Simulation summary

DFT-PBE run on YAP (YAlO3) finished: cell volume per atom = 10.5 Å³ per atom; vs experiment: YAlO3 (P63/mmc): volume = 12.34 Å³/atom (diffraction)
DFT-r2SCAN run on Hg4SnGeSe8 in C2, +2.4% uniaxial strain along [010] finished: energy relative to the unstrained structure = 1.339 meV atom⁻¹, axial stress under uniaxial loading (tensile positive) = 0.641 GPa
PET-MAD-S 1.6+D3(BJ) (machine-learned potential) run on trigonal HgZnTe2 in P3m1, No. 156, P3m1-type order, 17% pairs of dissimilar atoms finished: ΔHf = -0.36 eV per atom
MACE-MPA-0 (machine-learned potential) run on C15 CaPd2 in Fd-3m, No. 227 finished: cell volume per atom = 19.4 Å³ per atom
DFT-r2SCAN run on monoclinic Al2PAs in Cm, No. 8 finished: cell volume per atom = 21.6 Å³ per atom
EAM (force field) run on rhombohedral Ti3Mo3Co7 in R3m, No. 160, -1.5% (11-20) biaxial strain finished: cell volume per atom = 13.4 Å³ per atom
PET-OMat-S (machine-learned potential) run on orthorhombic Mn2InB2 in Cmmm, No. 65 finished: ΔHf = -0.19 eV per atom
WC run on GeInSbTe4, free-standing 2D crystal (remark: doubtful) finished: ionization energy = 5.19 eV